compound  space group  system  functional  result  expt.
HgGaTeI  P3m1  sheet, 3 layers  HSEsol  theoretical E_gap 1.09 eV  -
Sr2SnO4  P4_2/ncm  substitutional Se on the O site (site 2 of 3), 1 in every 16 substituted  DFT-HSE06  theoretical largest spacing between adjacent energy levels near the Fermi level 3.006 eV; theoretical HOMO-LUMO energy gap ΔEHL 3.006 eV  undoped Sr2SnO4 (Cmce): optical gap = 4.6 eV (roughly, at an unstated temperature, by optical absorption)